Simulation summary

Co$_{3}$NiO$_{8}$ [R$\bar{3}$m], two-dimensional crystal, layer number N = 1 by r²SCAN (remark: doubtful: the cells may be in different spin or electronic states, so their differences needn't come from the stated change) → largest local spin magnetic moment μ$_{spin}$ 0.933 μB
Sn$_{4}$PbHgSe$_{6}$ [C2/m] by HSE06 (remark: doubtful: it includes the strain energy of another functional's geometry) → enthalpy of formation -0.37 eV per atom
CuSO$_{3}$ [C2/m], F at the O position (2-fold site), 1-in-18 replacement by rVV10 (remark: doubtful) → calculated largest gap near E$_{F}$ 1.579 eV
Ru$_{2}$AgCu$_{3}$ (110) [Amm2], d$_{slab}$ = 4.4 Å by r²SCAN → density of states N(E) averaged over approximately E$_{F}$ ± 0.2 eV 0.708 states/eV per atom
CaSb (11$\bar{2}$0) [R3m], d$_{slab}$ = 4.8 Å by HSE06 (remark: doubtful: it includes the strain energy of another functional's geometry) → surface energy σ 0.63 J/m2
CeSI (001) [Pbca], d$_{slab}$ = 11.1 Å by GGA-PBEsol → magnetic moment 0.33 μB per atom
CTa$_{2}$, film with its surfaces parallel to the (11$\bar{2}$0) planes, ~8 Å thick, outermost Ta replaced by Nb by LDA → calculated band-gap energy 0.00 eV
Pb$_{6}$Se$_{5}$S [P$\bar{6}$2m] by r2SCAN0 → calculated band-gap energy 0.36 eV
Pt$_{12}$AgZn$_{3}$ [P4/mmm], neutral missing Pt atom (site 5 of 5), 32 atoms/cell by r2SCAN+SOC → density of states N(E) averaged over approximately E$_{F}$ ± 0.4 eV 0.742 states/eV per atom
Y5Pd4In [P4/mmm], (110) surface, 9.9 Å film by r²SCAN → work function Φ 3.24 eV
hexagonal LiO, Mg at the Li position (site 2 of 2), 1-in-16 replacement by HSE06 → calculated E$_{gap}$ (HOMO-LUMO) 0.281 eV, net spin magnetic moment per cell 1 μB, largest local spin magnetic moment μ$_{spin}$ 0.137 μB
RhAl$_{5}$ [I4/mcm], Ge at the Al position (2-fold site), 1-in-20 replacement by r²SCAN → a-axis length 6.402 Å, unit-cell edge length c 9.656 Å, mean distance between the dopant and its 2 nearest neighbours 2.409 Å, relative change in volume per atom 0.295 %
AuCrTe$_{2}$ (10$\bar{1}$0) [R$\bar{3}$m], d$_{slab}$ = 6.8 Å by optPBE-vdW (remark: doubtful: it includes the strain energy of another functional's geometry) → surface energy σ 0.59 J/m2
RbGeSbBr6 [P312], neutral Br vacancy, 27-atom cell by GGA-PBEsol → largest displacement of a host atom 1.067 Å
MgCdZnSe$_{3}$ [P6$_{3}$mc] by MACE-MPA-0 (machine-learned potential) (remark: without LO-TO splitting) → highest-frequency Γ mode without LO–TO splitting 294 1/cm
CdZn$_{3}$Se$_{2}$Te$_{2}$ (010) [Cm], d$_{slab}$ = 4.2 Å by HISS → electron affinity 2.90 eV
ThSi2-type YSi$_{2}$, Ta at the Y position, dopant: Ta, 25% by GGA-PBEsol → density of states N(E) averaged over approximately E$_{F}$ ± 0.4 eV 0.375 states/eV per atom
SbAsAg$_{2}$Se$_{4}$ [P2/m] by PET-OMat-S (machine-learned potential) → ΔH$_{mix}$ relative to SbAgSe$_{2}$ (R$\bar{3}$m) and AsAgSe$_{2}$ (R$\bar{3}$m) 7.462 meV per atom
TiNb2Mo5 [I4/mmm], Cr substituting for Mo (next to 2 Mo, 4 Nb and 2 Ti), 10% Cr by WC (remark: doubtful: the k-mesh, or the interpolation on it, may be too coarse) → density of states N(E) averaged over approximately E$_{F}$ ± 0.4 eV 0.835 states/eV per atom
B1 HfC by HSE12s → density of states N(E) averaged over approximately E$_{F}$ ± 0.4 eV 0.098 states/eV per atom
Ni6ZnGa8 [R-3], (0001) surface, 9.7 Å film by N12 → density of states N(E) averaged over approximately E$_{F}$ ± 0.2 eV 0.359 states/eV per atom
Mn$_{3}$PtNi$_{4}$ [Cmmm] by GGA-PBEsol → density of states N(E) averaged over approximately E$_{F}$ ± 0.4 eV 1.061 states/eV per atom, DOS spin polarization near E$_{F}$ 30.24 %, largest local spin magnetic moment μ$_{spin}$ 3.349 μB
Cu3Sn [P63/mmc] by GGA-PBEsol → density of states N(E) averaged over approximately E$_{F}$ ± 0.4 eV 0.284 states/eV per atom
Y5PtS4 [I4/mmm] by HSE06 (remark: doubtful: it includes the strain energy of another functional's geometry) → enthalpy of formation -2.01 eV per atom
Sc$_{6}$Te$_{3}$SeS$_{2}$ (010) [C2/m], d$_{slab}$ = 17.4 Å by HSE06 → work function Φ 3.06 eV
InS [R$\bar{3}$m], two-dimensional crystal, 2 layers thick by HSE06+D3 → calculated smallest direct gap 2.243 eV, hole effective mass (harmonic mean over directions) 6.048 mₑ [experimental value: bulk InS (Pnnm): smallest direct gap = 2.44 eV (single crystal, 300 K, optical measurements)]
Heusler Zr$_{2}$TiAl by HSE06 → density of states N(E) averaged over approximately E$_{F}$ ± 0.2 eV 0.552 states/eV per atom, DOS spin polarization near E$_{F}$ -42.59 %, largest local spin magnetic moment μ$_{spin}$ 1.875 μB
chalcopyrite CuGaS$_{2}$ [I$\bar{4}$2d], Zr at the Cu position, 1-in-8 replacement by HSE06 (remark: doubtful) → net spin magnetic moment per cell 1 μB
ZrTi$_{2}$Fe$_{3}$ (110) [P4/mmm], d$_{slab}$ = 8.4 Å by BEEF-vdW → magnetic moment 0.19 μB per atom
KGeCl3 [P-1], neutral Cl vacancy (4-fold site), 30-atom cell, from the pure elements by PET-OMat-S+D3(BJ) (machine-learned potential) → E$_{form}$ 3.05 eV
Cu$_{3}$Ge [P6$_{3}$/mmc], neutral Cu-on-Ge antisite defect, in the copper-rich limit, using a cell of 24 atoms by r²SCAN → E$_{form}$ -0.01 eV
Pt$_{6}$SiGe [I$\bar{4}$2m] by HSE12s → V/N 14.8 Å³ per atom